orthorhombic SnIn3Sc4 (space group Pmm2, orthorhombic) was studied in DFT (r2SCAN), where its volume per atom equals 24 A^3/atom.

Within r2SCAN+rVV10, triclinic C11H9N5O6 (space group P-1, triclinic) is found to have a volume per atom of 10 A^3/atom.

Within DFT (r2SCAN), orthorhombic In5Ge (space group Cmmm, orthorhombic) is found to have a volume per atom of 25 A^3/atom.

Within r2SCAN+rVV10, CuP4S3Br (space group Cmce) is found to have a volume per atom of 23 A^3/atom.

Within DFT (r2SCAN), KAlP4O12 (space group C2/m) is found to have a volume per atom of 14 A^3/atom. Measurements on it find a volume of 14.05 Å³/atom (296 K, diffraction).

tetragonal AlGa2Sc5 (space group I4/mcm, tetragonal) was studied in DFT (r2SCAN), where its volume per atom equals 21 A^3/atom.

monoclinic MnCoNaSe3 (space group P21/m, monoclinic) was studied in DFT (r2SCAN), where its volume per atom equals 23 A^3/atom.

Within r2SCAN+U+rVV10, KMnSn2Cl8 (space group P-1) is found to have a volume per atom of 27 A^3/atom.

orthorhombic InPb2Tl2Br7 (space group Imm2, orthorhombic) was studied in r2SCAN+rVV10, where its volume per atom equals 38 A^3/atom.

Within r2SCAN+rVV10, tetragonal InZnSb2 (space group I-42d, tetragonal) is found to have a volume per atom of 31 A^3/atom.

tetragonal AuAgLa4 (space group P4/mcc, tetragonal) was studied in DFT (r2SCAN), where its volume per atom equals 32 A^3/atom.

orthorhombic ZrHfSi2 (space group Pmc21, orthorhombic) was studied in DFT (r2SCAN), where its volume per atom equals 17 A^3/atom.

trigonal Ga2PtRh2 (space group P-3m1, trigonal) was studied in DFT (r2SCAN), where its volume per atom equals 15 A^3/atom.

orthorhombic Ru3Mo (space group Pmmn, orthorhombic) was studied in DFT (r2SCAN), where its volume per atom equals 14 A^3/atom.

Within DFT (r2SCAN), tetragonal Pt2RhMgB (space group P4/mmm, tetragonal) is found to have a volume per atom of 14 A^3/atom.

Within DFT (r2SCAN), tetragonal InPt9Mn2 (space group P4/mmm, tetragonal) is found to have a volume per atom of 15 A^3/atom.

monoclinic Rh3Er2Ge5 (space group C2/c, monoclinic) was studied in DFT (r2SCAN), where its volume per atom equals 17 A^3/atom.

Within r2SCAN+rVV10, monoclinic Be2CsBr5 (space group C2, monoclinic) is found to have a volume per atom of 29 A^3/atom.

trigonal LiGeSbTe3 (space group P3m1, trigonal) was studied in r2SCAN+rVV10, where its volume per atom equals 28 A^3/atom.

trigonal Cu2MgCaSi2 (space group P-3m1, trigonal) was studied in DFT (r2SCAN), where its volume per atom equals 17 A^3/atom.

tetragonal NiCoCaGe2 (space group I-4m2, tetragonal) was studied in DFT (r2SCAN), where its volume per atom equals 16 A^3/atom.

rhombohedral IrTi3S8 (space group R-3m, rhombohedral) was studied in r2SCAN+rVV10, where its volume per atom equals 19 A^3/atom.

monoclinic KCs2SbCl6 (space group P21/c, monoclinic) was studied in r2SCAN+rVV10, where its volume per atom equals 34 A^3/atom.

monoclinic PuCuBr6 (space group C2/m, monoclinic) was studied in r2SCAN+rVV10, where its volume per atom equals 30 A^3/atom.

Within DFT (r2SCAN), hexagonal ZnCuLa (space group P-6m2, hexagonal) is found to have a volume per atom of 22 A^3/atom.

rhombohedral ZrSc3Ag3Se8 (space group R-3m, rhombohedral) was studied in DFT (r2SCAN), where its volume per atom equals 23 A^3/atom.

Within r2SCAN+rVV10, rhombohedral Np3CrTl3Se8 (space group R-3m, rhombohedral) is found to have a volume per atom of 30 A^3/atom.

Within DFT (r2SCAN), Ti3Pd2In3 (space group Immm) is found to have a volume per atom of 18 A^3/atom.

tetragonal Ga3Ni12Cr (space group P4/mmm, tetragonal) was studied in DFT (r2SCAN), where its volume per atom equals 11 A^3/atom.

Rb4HgBr7 (space group C2/m) was studied in r2SCAN+rVV10, where its volume per atom equals 38 A^3/atom.

Within r2SCAN+U, TlCr3O8 (space group C2/m) is found to have a volume per atom of 15 A^3/atom.

Within DFT (r2SCAN), cubic PbEuLi2 (space group Fm-3m, cubic) is found to have a volume per atom of 23 A^3/atom.